Simulation summary

simple cubic Sn by DFT (r2SCAN) => cell volume per atom 28.6 A^3/atom; vs experiment: Sn (I41/amd): volume = 27.06 Å³/atom (298 K, diffraction)
fcc Co by r²SCAN+rVV10 => cell volume per atom 10.7 A^3/atom; vs experiment: volume = 11.17 Å³/atom (diffraction)
Cs4NiPdSb4 (space group No. 12) by PET-OMat-S (machine-learned potential) => cell volume per atom 39.9 A^3/atom
AgN2NaO4 (space group No. 8) by DFT (PBE) => cell volume per atom 15.3 A^3/atom; vs experiment: AgN2NaO4 (F222): volume = 14.32 Å³/atom (diffraction)
N5Sc3Y2 (space group No. 166), -2% uniaxial strain along [0001] by PET-OMAD-S (machine-learned potential) => cell volume per atom 12.2 A^3/atom
InTe (space group No. 225), at 3 GPa by PBE+D3(BJ) => cell volume per atom 27.7 A^3/atom; vs experiment: InTe (Fm-3m) at ambient pressure: volume = 29.22 Å³/atom (diffraction)
β-AlNi, +3% biaxial strain in the (111) plane by PET-MAD-S 1.6 (machine-learned potential) => cell volume per atom 12.3 A^3/atom; vs experiment: unstrained AlNi (Pm-3m): volume = 11.96 Å³/atom (diffraction)
AuPdSn2 (space group No. 164) by PET-MAD-S 1.6 (machine-learned potential) => cell volume per atom 21.4 A^3/atom
YSc4GaN6 (space group Cm) by DFT (PBEsol) => cell volume per atom 11.5 A^3/atom
CoMo2 (space group No. 225), at 2.5 GPa by DFT (PBE) (remark: not the ground state) => cell volume per atom 15.5 A^3/atom
GeO4Si (space group No. 187), at 8 GPa by rigid-ion Morse (force field) => cell volume per atom 17.8 A^3/atom
CN4Nb2Ti3 (space group No. 160), +1% uniaxial strain along [0001] by DFT (PBEsol) => cell volume per atom 9.9 A^3/atom
Ca3AuN (space group Pm-3m) by revTPSS => cell volume per atom 22.4 A^3/atom; vs experiment: volume = 22.42 Å³/atom (diffraction)
AlF3 (space group Pm-3m) by PET-MAD-S 1.6 (machine-learned potential) => cell volume per atom 11.7 A^3/atom; vs experiment: AlF3 (R-3c): volume = 10.90 Å³/atom (diffraction)
TaVO5 (space group P21/m), at 5 GPa by MACE-MPA-0 (machine-learned potential) => cell volume per atom 13.0 A^3/atom; vs experiment: TaVO5 (Pnma) at ambient pressure: volume = 16.19 Å³/atom (diffraction)
wurtzite AlAs, -1.5% biaxial strain in the (0001) plane by DFT (PBE) => cell volume per atom 23.0 A^3/atom; vs experiment: unstrained AlAs (F-43m): volume = 22.67 Å³/atom (diffraction)
CoFe (space group R-3m) by DFT (PBEsol) => cell volume per atom 10.8 A^3/atom; vs experiment: CoFe (Pm-3m): volume = 11.66 Å³/atom (diffraction)
AlAsGa4Sb4 (space group No. 8) by DFT (LDA) => cell volume per atom 27.0 A^3/atom
CdHgSe2 (space group No. 115), +0.5% biaxial strain in the (001) plane by revPBE => cell volume per atom 31.5 A^3/atom
BiGaN2 (space group No. 166) by optB88-vdW => cell volume per atom 13.3 A^3/atom
Tl2Te5 (space group I4/m), -0.8% biaxial strain in the (110) plane by DFT (PBEsol) => cell volume per atom 32.9 A^3/atom
S4SnTi (space group No. 8), -2% biaxial strain in the (100) plane by r²SCAN+D3(BJ) => cell volume per atom 20.8 A^3/atom
NiCuIn (space group P3m1) by DFT (PBEsol) => cell volume per atom 13.8 A^3/atom
Al3As3In2N8 (space group No. 6) by PET-OMat-S (machine-learned potential) => cell volume per atom 13.3 A^3/atom
Mn3Sn (space group No. 194), -1% biaxial strain in the (0001) plane by DFT (PBEsol) => cell volume per atom 13.1 A^3/atom
AlAsInSb (space group No. 160), at 0.5 GPa by PET-OMAD-S (machine-learned potential) => cell volume per atom 28.3 A^3/atom
Cr3Si-type PtTi3 by DFT (PBE) => cell volume per atom 16.0 A^3/atom; vs experiment: volume = 15.91 Å³/atom (diffraction)
BiFeLaO6Sc (space group No. 146), -1.5% uniaxial strain along [0001] by DFT (r2SCAN) (remark: not the ground state) => cell volume per atom 12.8 A^3/atom
HfO2 (space group P42/nmc), -2% uniaxial strain along [001] by DFT (PBE) => cell volume per atom 11.0 A^3/atom; vs experiment: unstrained HfO2 (P21/c): volume = 11.53 Å³/atom (diffraction)
FeAlNAs (space group P3m1) by DFT (PBE) (remark: not the ground state) => cell volume per atom 15.8 A^3/atom
BaO6Ru2Sr (space group No. 38), +1.2% biaxial strain in the (001) plane by DFT (PBEsol) => cell volume per atom 12.6 A^3/atom
AlGa2InSb4 (space group No. 160), -3% biaxial strain in the (0001) plane by DFT (PBEsol) => cell volume per atom 28.9 A^3/atom